Simulation summary

compound; symmetry; case; method; remark; result; measured
NbWTe4; -; 2D form; DFT-r2SCAN; doubtful: it includes the strain energy of another functional's geometry; formation energy -0.3 eV/atom; -
Ti4ZnPbC2; P-6m2, hexagonal; -1% uniaxial strain along [11-20]; DFT-PBE; -; "lattice constant a 3.146 Å; lattice constant c 13.87 Å; density 6.856 g/cm³; mean distance to the nearest neighbour 2.334 Å; shortest distance from Ti to its first shell of neighbours 2.121 Å; longest distance from Ti to its first shell of neighbours 2.140 Å"; -
CuMg; Pm-3m, cubic; +0.75% shear strain between [001] and [110]; DFT-PBEsol; without LO-TO splitting; highest zone-center phonon frequency 248 cm-1; -
TaW2; I4/mmm; -; PET-OMAD-S (machine-learned potential); -; "shear modulus (Hill average) 94.71 GPa; Young's modulus (Hill average) 252.3 GPa; elastic constant C11 379.2 GPa; elastic constant C12 192.1 GPa; elastic constant C13 189.0 GPa; elastic constant C33 358.2 GPa"; -
CuCl2; P4/mmm, tetragonal; -; DFT (LDA); -; "mean Fermi velocity 4.405 10⁵ m/s; elastic constant C11 175.6 GPa; elastic constant C12 55.36 GPa; elastic constant C13 3.70 GPa; elastic constant C33 15.94 GPa; elastic constant C44 -2.95 GPa"; -
In2B3N3P2; Cm, monoclinic; at 5 GPa; PET-OMAD-S (machine-learned potential); -; volume 11 Å³/atom; -
layered hexagonal AlN; P6_3/mmc, hexagonal; -2.4% uniaxial strain along [0001]; DFT-PBE; -; volume 10 Å³/atom; unstrained AlN (P63mc): volume = 10.43 Å³/atom (diffraction)
HfZrSnO6; P3m1, trigonal; at 7.5 GPa; DFT (LDA); -; mean electron effective mass 0.74 m_e; -
Ni3P; Pm-3m; -; PET-OMat-S (machine-learned potential); without LO-TO splitting; highest zone-center phonon frequency 308 cm-1; -
TaNbP2; C2; -; DFT-PBE; -; volume 16 Å³/atom; -
Cu2GaAlO4; P-3m1; +1% biaxial strain in the (0001) plane; SevenNet-l3i5 (machine-learned potential); -; "energy relative to the unstrained cell 1.813 meV/atom; mean in-plane stress, positive in tension 2.654 GPa"; -
Hf3CN2; C2/m, monoclinic; -; SevenNet-0 (machine-learned potential); -; energy relative to the C2/m order with 50% unlike pairs 9.963 meV/atom; -
Cu5FBr4; I4/mmm, tetragonal; -; DFT-PBEsol; -; density of states within about 0.2 eV of the Fermi level 0.093 states/eV per atom; -
NaHTeO4; P2_1/c, monoclinic; -; HSE06@PBE; -; calculated band gap 4.3 eV; -
AuAgTe4; P2/c, monoclinic; -3% biaxial strain in the (100) plane; PET-MAD-S 1.6 (machine-learned potential); -; volume 28 Å³/atom; unstrained AuAgTe4 (P2/c): volume = 27.76 Å³/atom (diffraction)
Cu2PbGeS4; I-4, tetragonal; +2.4% biaxial strain in the (001) plane; DFT-PBEsol; -; lowest optical phonon at the zone centre (negative if imaginary) 36.93 cm⁻¹; -
MoIrO6; P4/mmm; at 5 GPa; DFT-PBE; -; calculated band gap 0.0 eV; -
SrLaCuO4; I4mm; +1.5% biaxial strain in the (001) plane; DFT-r2SCAN; -; strain normal to the (001) plane -1.394 %; -
MoZrTaS6; -; sheet, on the lattice of MoZrTaSe6; LDA (VWN); -; "density of states within about 0.2 eV of the Fermi level 0.706 states/eV per atom; largest spin moment on one atom 0.788 μB"; -
CdGe2Br6; P-3m1, trigonal; -; rSCAN; doubtful: it includes the strain energy of another functional's geometry; formation energy -0.8 eV/atom; -
CdZn2SeTe2; Cm, monoclinic; -1.2% biaxial strain in the (010) plane; DFT-r2SCAN; -; "longest distance from Se to its first shell of neighbours 2.644 Å; strain normal to the (010) plane 0.987 %"; -
GeF4; I4/mmm, tetragonal; -; PBE+D3(BJ); doubtful; volume 13 Å³/atom; GeF4 (I-43m): volume = 16.50 Å³/atom (diffraction)
VZrTi2N4; C2/m, monoclinic; -; DFT-r2SCAN; -; formation energy -1.8 eV/atom; -
ordered Ga0.5Al0.5As; C222, orthorhombic; +1.5% biaxial strain in the (010) plane; PET-OMAD-S (machine-learned potential); -; "energy relative to the unstrained cell 3.037 meV/atom; mean in-plane stress, positive in tension 1.405 GPa"; -
GaAl2P3; P3m1, trigonal; -; DFT-PBE; -; volume 21 Å³/atom; -
WMo; Cmmm; -; MS2; doubtful: it includes the strain energy of another functional's geometry; energy relative to the P21/m structure -0.99 meV/atom; -
Fe2Co2Au3; I4mm, tetragonal; -; EAM (force field); doubtful: it relaxed to a cell whose proportions differ from the given one's by over 8%; elastic constant C44 79.70 GPa; -
L12 TaRh3; -; -; vdW-DF-cx; -; "elastic constant C44 211.2 GPa; Poisson's ratio (Hill average) 0.260; longitudinal speed of sound in a polycrystal 6.066 km/s; transverse speed of sound in a polycrystal 3.457 km/s; elastic Debye temperature 470.4 K"; -
PbGe5C2; P3m1, trigonal; at 0.5 GPa; GFN1-xTB (tight binding); -; volume 19 Å³/atom; -
rock-salt SrSe; -; +2.4% uniaxial strain along [001]; PBE+D3(BJ); -; volume 30 Å³/atom; unstrained SrSe (Fm-3m): volume = 30.23 Å³/atom (diffraction)
LaPb3; Pm-3m, cubic; on the lattice of LaSn3; DFT-PBEsol; -; "shear modulus (Hill average) 35.83 GPa; Young's modulus (Hill average) 94.16 GPa; elastic constant C11 114.6 GPa; elastic constant C12 69.26 GPa; elastic constant C44 48.70 GPa; Poisson's ratio (Hill average) 0.314"; -
rock-salt SrTe; Fm-3m; +1.6% biaxial strain in the (001) plane, other dimensions held; DFT (LDA); -; "hole mass (harmonic mean over directions) 0.318 m_e; energy relative to the unstrained cell 5.486 meV/atom; mean in-plane stress, positive in tension 1.542 GPa"; -